Crystal; Space group; Case; Theory; Remark; Volume [Å³/atom]; experiment
Hf₅N₄; No. 87; -3.6% (110) biaxial strain; DFT-PBEsol; -; 12.0; -
ZrRe2Pd9; P4/mmm; -; DFT-PBEsol; -; 14.9; -
CoNiSi; Pnma; at 20 GPa; GFN1-xTB (tight binding); doubtful: it relaxed to a cell whose proportions differ from the given one's by over 8%; 10.1; -
VNi₂Ga; No. 123; -; MACE-MPA-0 (machine-learned potential); -; 12.2; VNi2Ga (Fm-3m): volume 12.23 Å³/atom (diffraction)
Nb₅Cr₃; No. 123; -; PET-OMat-S (machine-learned potential); -; 15.8; -
Y₃CuO; No. 127; -; DFT (LDA); -; 19.0; -
Y₃SiN; No. 63; -; MACE-MPA-0 (machine-learned potential); -; 20.6; -
TaMoRuRh₅; No. 25; -; DFT (r2SCAN); -; 14.3; -